Simulation summary

Within BLYP, TiPtCuAl [F-43m] is found to have an electronic density of states near the Fermi level (within about 0.2 eV) of 0.471 states/eV per atom and a Fermi velocity averaged over the Fermi surface of 2.783 10⁵ m/s.
Within rMS-RPBEl, Ca2AlIn3O8 [Pm] (remark: doubtful: the cell and its end members may not have kept one structure) is found to have an E_mix (ref. CaAl2O4 and CaIn2O4, both P21/m) of 35.9 meV per atom.
Within MACE-MPA-0 (machine-learned potential), Si3C2Ge [Imm2] is found to have a Debye temperature from elastic constants of 600.8 K.
Within r2SCAN meta-GGA, Pt2Mo-type VNi2 (-0.8% biaxial strain in the (010) plane) is found to have a volume of 11.0 A^3/atom. Experimentally, unstrained VNi2 (Immm) has a volume of 11.57 Å³/atom (diffraction).
Zn2Cd2Se3Te [Pm] was studied in DFT (PBEsol), where its lowest zone-center optical phonon frequency (negative if imaginary) equals 22.71 cm⁻¹.
BaCdSn2Te4 [P2/m] was studied in PET-OMAD-S (machine-learned potential), where its lowest zone-center optical phonon frequency (negative if imaginary) equals -30.49 cm⁻¹.
Pb2CdSSe2 [I4mm] was studied in r2SCAN meta-GGA, where its calculated band gap E_g equals 0.21 eV.
Within DFT (PBEsol), Zn2AlBiO6 [R3] (remark: doubtful) is found to have a static dielectric constant ε_0 of 18.5.